Computed values

Q: What does MACE-MPA-0 (machine-learned potential) give for Cl₆K₃Sc [#148] (+0.8% uniaxial strain along [0001]) (remark: without LO-TO splitting)?
A: The highest Γ-point phonon frequency is 267 1/cm.

Task: estimate the r2SCAN result for TiSi4C5 [P3m1] (remark: without LO-TO splitting).
Answer: highest Γ-point phonon frequency 907 1/cm

Q: What does r2SCAN give for TiIrRhIn [I-4m2] (-0.5% biaxial strain in the (001) plane) (remark: without LO-TO splitting)?
A: The highest Γ-point phonon frequency is 246 1/cm.

Q: What does PBEsol give for B20 manganese monosilicide [#198] (remark: without LO-TO splitting)?
A: The highest Γ-point phonon frequency is 481 1/cm.
When MnSi (P213) is measured, the highest zone-centre phonon is 450.9 cm⁻¹ (B20 cubic, single crystal, 40 K, inelastic neutron scattering).